[hybrid DFT (HSE06)] K3Li2Be6F17 (R-3, #148): calculated minimum vertical gap between the valence and conduction bands = 8.50 eV
[DFT (r2SCAN)] NiFeO(PO4) (C2/c): V/N = 10.8 A^3/atom; vs observed: NiFeO(PO4) (Pnma): volume 10.75 Å³/atom (diffraction)